## neighborite (MgNaF3)
PBEsol0 results
calculated direct gap Eg,dir: 10.02 eV

## Au5Sn [R32], -4.5% uniaxial strain along [1-100], other dimensions held
LDA results
near-Fermi-level density of states (DOS, window half-width ≈ 0.2 eV): 0.228 states/eV per atom
energy difference ΔE with respect to the unstrained lattice: 29.62 meV per atom
axial stress under uniaxial loading (tensile positive): -13.37 GPa

## Mo3TaS8 [P-6m2], under biaxial strain of -1.5% in the (0001) plane, other dimensions fixed
r²SCAN+D3(BJ) results
avg. NN distance rNN: 2.405 Å
shortest Ta nearest-neighbour distance: 2.429 Å
largest Ta–ligand distance in the first coordination shell: 2.429 Å

## ZrNb4Se9Te [P3m1]
PBE+rVV10L results
remark: doubtful: it includes the strain energy of another functional's geometry
formation energy from the elements: -0.86 eV atom⁻¹

## Ge3SiO8 [R-3], -2% biaxial strain in the (10-10) plane
PBEsol results
energy difference ΔE with respect to the unstrained lattice: 12.95 meV per atom
direction-averaged in-plane stress σip (positive for tension): -12.60 GPa

## ordered W0.5Mo0.5O3 [Pm], -2% equibiaxial strain in (001)
rev-vdW-DF2 results
remark: doubtful
reciprocal of the direction-averaged inverse hole effective mass: 1.681 m_0
energy difference ΔE with respect to the unstrained lattice: 10.51 meV per atom

## TiZrPtS6, freestanding sheet, ε_biax = +1.5% in plane
r2SCAN results
calculated energy band gap: 1.28 eV

## HfN [P63/mmc]
PBE results
atomic volume: 11.6 Å^3/atom
expt.: HfN (Fm-3m): volume 11.53 Å³/atom (diffraction)